DFT results

When α-hexaboron monoxide ((0001) plane strained biaxially by -1%) is calculated with DFT (PBEsol) (remark: doubtful), the hole effective mass (harmonic mean over directions) is 0.560 mₑ.

In the lab, unstrained ZnO (wurtzite, P63mc) shows a hole mass of 0.59 m_e and a Young's modulus of 124 GPa. In the lab, unstrained ZnO (zincite, P63mc) shows a shear modulus of 44.2 GPa (polycrystal, 298 K, 99% dense, ultrasonic interferometry). We ran DFT (PBEsol) on zincblende zinc monoxide (uniaxial [110] strain of +2.4%) and found that its hole effective mass (harmonic mean over directions) is 0.317 mₑ, its Voigt–Reuss–Hill shear modulus is 39.23 GPa, its E$_{VRH}$ is 107.8 GPa, its E$_{strained}$ − E$_{unstrained}$ is 2.032 meV per atom and its σ (uniaxial, tension positive) is 2.580 GPa.

When CaMg$_{2}$Sb$_{2}$ in P$\bar{3}$m1, no. 164 (at a pressure of 2 GPa) is calculated with DFT-LDA, the hole effective mass (harmonic mean over directions) is 0.208 mₑ.

We ran WC on zinc-blende AlP in F-43m and found that its hole effective mass (harmonic mean over directions) is 0.345 mₑ.

When NaLi$_{2}$Bi in Fm$\bar{3}$m, no. 225 (in the NaLi$_{2}$Sb lattice) is calculated with DFT (PBEsol), the hole effective mass (harmonic mean over directions) is 0.136 mₑ.

When NaN3 in R-3m (+3% uniaxial strain along [11-20], other dimensions held) is calculated with DFT (PBEsol), the hole effective mass (harmonic mean over directions) is 2.305 mₑ, the E$_{strained}$ − E$_{unstrained}$ is 1.053 meV per atom and the σ (uniaxial, tension positive) is 0.978 GPa.

We ran DFT (PBE) on ordered Sc$_{0.5}$Al$_{0.5}$N in R3m, no. 160 (remark: doubtful) and found that its hole effective mass (harmonic mean over directions) is 2.298 mₑ.

When indium monoiodide (InI) in Cmcm, no. 63 (at a pressure of 2 GPa) is calculated with DFT (PBEsol), the hole effective mass (harmonic mean over directions) is 0.134 mₑ, the Voigt–Reuss–Hill shear modulus is 14.54 GPa, the E$_{VRH}$ is 37.96 GPa, the ν (Hill average) is 0.305 and the longitudinal wave velocity of the polycrystalline aggregate is 2.880 km s⁻¹.

When ordered LiI$_{0.75}$Cl$_{0.25}$ in Pm$\bar{3}$m, no. 221 is calculated with DFT (PBE) (remark: doubtful), the hole effective mass (harmonic mean over directions) is 0.952 mₑ.

When HAlO2 (Pmn21) is measured, the shear modulus is 145.2 GPa (single crystal, Brillouin scattering) and the longitudinal speed of sound is 10.04 km/s (single crystal, 295 K, Brillouin scattering). When δ-HAlO$_{2}$ in Pmn2$_{1}$, no. 31 is calculated with DFT (PBEsol), the hole effective mass (harmonic mean over directions) is 1.136 mₑ, the Voigt–Reuss–Hill shear modulus is 152.2 GPa, the E$_{VRH}$ is 355.9 GPa, the ν (Hill average) is 0.169 and the longitudinal wave velocity of the polycrystalline aggregate is 10.34 km s⁻¹.

In the lab, ZnSe (F-43m) shows a hole mass of 0.6 m_e (zincblende). When zinc monoselenide (ZnSe) is calculated with MS2, the hole effective mass (harmonic mean over directions) is 0.267 mₑ.

Measurements on CdTe (F-43m) at ambient pressure find a hole mass of 0.72 m_e, a shear modulus of 14.2 GPa, a Young's modulus of 36.5 GPa (polycrystal, 298 K, hot-pressed Irtran) and a C11 of 53.6 GPa (300 K). Measurements on CdTe (zinc blende, F-43m) at ambient pressure find a C12 of 37.4 GPa (298 K). When zinc-blende CdTe in F-43m (at 2 GPa) is calculated with DFT (PBEsol), the hole effective mass (harmonic mean over directions) is 0.150 mₑ, the Voigt–Reuss–Hill shear modulus is 13.16 GPa, the E$_{VRH}$ is 36.34 GPa, the elastic stiffness c11 is 60.97 GPa and the elastic stiffness c12 is 45.67 GPa.

When PbFCl-type BaFI is calculated with DFT (PBEsol) (remark: doubtful), the hole effective mass (harmonic mean over directions) is 0.868 mₑ.

When NaNCO in R3m, no. 160 is calculated with PW91, the hole effective mass (harmonic mean over directions) is 2.655 mₑ.

We ran r2SCAN meta-GGA on YScInN3 in I4mm and found that its hole effective mass (harmonic mean over directions) is 0.403 mₑ.

We ran DFT (PBE) on TiSiC$_{2}$ in P$\bar{4}$m2, no. 115 ((110) plane strained biaxially by -2%) and found that its hole effective mass (harmonic mean over directions) is 1.165 mₑ.

We ran DFT (PBE) on Mg4H3F5 in Imm2 and found that its hole effective mass (harmonic mean over directions) is 1.592 mₑ and its excess enthalpy over a mechanical mixture of P42/mnm MgF$_{2}$ and P42/mnm MgH$_{2}$ is 18.38 meV per atom.

We ran LAK on MgCdTe2 in P-4m2 and found that its hole effective mass (harmonic mean over directions) is 0.349 mₑ.

In the lab, MgO (Fm-3m) at ambient pressure shows a shear modulus of 128 GPa, a C11 of 286 GPa (single crystal, 293 K, ultrasonic) and a C12 of 92 GPa (single crystal). In the lab, MgO (NaCl type, Fm-3m) at ambient pressure shows a Young's modulus of 310 GPa (polycrystal). When magnesium monoxide (MgO) (at a pressure of 3 GPa) is calculated with DFT (PBEsol), the hole effective mass (harmonic mean over directions) is 0.847 mₑ, the Voigt–Reuss–Hill shear modulus is 131.9 GPa, the E$_{VRH}$ is 314.2 GPa, the elastic stiffness c11 is 318.9 GPa and the elastic stiffness c12 is 95.17 GPa.

We ran DFT-LDA on platinous sulfide (PtS) in P4$_{2}$/mmc, no. 131 (uniaxial [001] strain of -1.5%) (remark: doubtful) and found that its hole effective mass (harmonic mean over directions) is 0.321 mₑ.

When potassium azide (KN$_{3}$) in R$\bar{3}$m, no. 166 is calculated with r2SCAN meta-GGA (remark: doubtful), the hole effective mass (harmonic mean over directions) is 2.339 mₑ.

We ran DFT (PBEsol) on hexagonal trilithium antimonide in P6$_{3}$/mmc, no. 194 and found that its hole effective mass (harmonic mean over directions) is 0.439 mₑ, its Voigt–Reuss–Hill shear modulus is 25.06 GPa, its E$_{VRH}$ is 58.74 GPa, its elastic stiffness c11 is 76.97 GPa and its elastic stiffness c12 is 16.13 GPa.

We ran DFT (PBE) on wurtzite aluminium arsenide and found that its hole effective mass (harmonic mean over directions) is 0.270 mₑ.

We ran DFT-LDA on ScIn2AlN4 in Cmmm (remark: doubtful) and found that its hole effective mass (harmonic mean over directions) is 0.572 mₑ.